Q: What does r2SCAN give for tetragonal Ba2CaMg (P4/mmm, #123)?
A: The modulus of elasticity in shear is 7.2 GPa, the modulus of elasticity in tension is 18.4 GPa, the Poisson ratio is 0.27, the density is 2.91 g/cc, the B is 13.4 GPa and the universal elastic anisotropy (AU) is 5.4.

Q: What does r2SCAN give for orthorhombic Cu2In2O5 (Pna21, #33)?
A: The per-atom electron population of the occupied Cu(3d) states is 9.2, the occupied Cu 3d band centre relative to the VBM is -2.29 eV, the per-atom electron population of the occupied In(5s) states is 0.6, the occupied In 5s band centre relative to the VBM is -5.85 eV, the per-atom electron population of the occupied In(5p) states is 0.7 and the occupied In 5p band centre relative to the VBM is -4.32 eV.

Q: What does r2SCAN give for tetragonal NiIr3 (I4/mmm, #139)?
A: The B0 is 329 GPa.

Q: What does r2SCAN give for V5Ni4Pd (P4/mmm)?
A: The average Bader charge of V is 0.83 e, the average Bader charge of Ni is -0.83 e and the average Bader charge of Pd is -0.85 e.

In the lab, FeCoRuGe (F-43m) shows a saturation moment per atom of 1.25 μB (5 K, isothermal magnetisation).
Task: estimate the r2SCAN result for cubic FeCoRuGe (F-43m, #216).
Answer: net magnetization 1.16 T and spin polarization at the Fermi level 100 %

Q: What does r2SCAN give for tetragonal Pt7SnSi2 (I4/mmm, #139)?
A: The distance between the nearest platinum and silicon atoms is 2.43 angstrom and the distance between the nearest platinum and tin atoms is 2.81 angstrom.

Q: What does r2SCAN give for monoclinic ScPd2 (C2/m, #12)?
A: The mean imaginary dielectric constant ε₂ due to interband transitions at wavelengths of 800 to 2500 nm is 24.

Q: What does r²SCAN+U give for Na2CoGeO4 (Pmn21)?
A: The C44 is 33.3 GPa, the C55 is 20.6 GPa and the C66 is 1.5 GPa.

Task: estimate the r2SCAN result for tetragonal VNi15Sb4 (P4/mmm, #123).
Answer: vanadium 3d density of states at the Fermi energy per eV per vanadium atom 1.25, nickel 3d density of states at the Fermi energy per eV per nickel atom 0.81, antimony 5s density of states at the Fermi energy per eV per antimony atom 0.022 and antimony 5p density of states at the Fermi energy per eV per antimony atom 0.55

Task: estimate the r²SCAN+rVV10 result for monoclinic C6H15Cl3N3Sc (P21/m, #11).
Answer: C11 18.5 GPa, C12 1.9 GPa, C13 7.3 GPa, C22 25.2 GPa, C23 7.6 GPa and C33 16.6 GPa

Q: What does r²SCAN with spin–orbit coupling give for monoclinic NaSc(SO4)2 (C2/m, #12)?
A: The valence-band spin splitting is 0.00 meV, the VB spin-splitting coefficient α is 0.00 eV Å, the spin-splitting energy ΔE (CB) is 0.00 meV and the linear spin-splitting coefficient of the conduction band is 0.00 eV Å.

Q: What does r2SCAN give for YBi(PO4)2 (I-4m2)?
A: The enthalpy of formation is -2.67 eV atom⁻¹.

Task: estimate the r2SCAN result for orthorhombic SrAl2Si2 (Pnma, #62).
Answer: volume-normalised absorption cross-section of a small spherical particle in water over 400–700 nm 6.1 μm²/μm³ and volume-normalised absorption cross-section of a small spherical particle in water over 700–1350 nm 0.88 μm²/μm³

Q: What does r2SCAN give for tetragonal Ta4Ni4Ir5 (I4/m, #87)?
A: The mean atomic volume is 14.3 Å³/atom.

Task: estimate the r2SCAN result for HfZr2Al2 (P4/mbm).
Answer: enthalpy of formation -0.42 eV atom⁻¹

In experiments on NaCoPO4 (P21/c), the volume is 13.75 Å³/atom (150 K, diffraction).
Task: estimate the r²SCAN+U result for orthorhombic NaCoPO4 (Pnma, #62).
Answer: mean atomic volume 10.8 Å³/atom

Task: estimate the HSE06 result for monoclinic Sr2GaBr (P21/m, #11).
Answer: computed lowest direct bandgap 0.21 eV, computed band gap including spin-orbit coupling 0.09 eV and computed direct band gap with SOC 0.21 eV

Q: What does r²SCAN+U give for monoclinic CaNiP4O12 (C2/c, #15)?
A: The electron DOS effective mass is 28 mₑ, the effective density of states for electrons at T = 300 K is 3.6e+21 per cm³, the energy of the next same-spin conduction band above the lowest conduction band is 0.10 eV, the hole effective mass is 4.9 mₑ, the density-of-states mass md* for holes is 13 mₑ and the effective density of states at the valence band edge at 300 K is 1.2e+21 per cm³.

Q: What does r²SCAN+rVV10 shifted to the HSE06 gap give for rhombohedral Ba4N2HCl (R-3m, #166)?
A: The computed absorption onset energy minus bandgap is 0.37 eV, the lowest photon energy with direct absorption coefficient α_dir ≥ 10 μm⁻¹ is 2.83 eV, the coefficient of direct absorption for 589 nm light is 0.36 per μm and the theoretical maximum power conversion efficiency of a 0.5 μm thick solar cell from direct absorption is 15.3 %.

Task: estimate the r2SCAN result for rhombohedral Cs3In(SO4)3 (R3c, #161).
Answer: average atomic basin volume of cesium from Bader analysis 36.6 Å³, average atomic basin volume of indium from Bader analysis 11.4 Å³, average atomic basin volume of sulfur from Bader analysis 3.5 Å³ and average atomic basin volume of oxygen from Bader analysis 16.8 Å³

Task: estimate the r2SCAN result for orthorhombic Cu2GeSe2S (Cmc21, #36).
Answer: computed lowest direct bandgap 0.30 eV

Q: What does r2SCAN give for tetragonal Y2Fe2Al (P4/mbm, #127)?
A: The lightness in the CIE L*a*b* color space is 79, the a* is 1, the CIE b* is 1 and the CIELAB chroma C* is 1.

Q: What does r2SCAN give for monoclinic MgNbF6 (C2/m, #12)?
A: The hole effective mass along the b axis is 26 mₑ.

Q: What does r2SCAN give for the 99Ru Mössbauer spectrum of WRuAl (Cmcm)?
A: The δ(Ru) relative to metallic Ru is -0.33 mm/s, the e²qQ for Ru is 0.30 mm/s, the electric field gradient Vzz at Ru is 3.86 ×10²¹ V/m² and the asymmetry parameter of the electric field gradient at Ru is 0.55.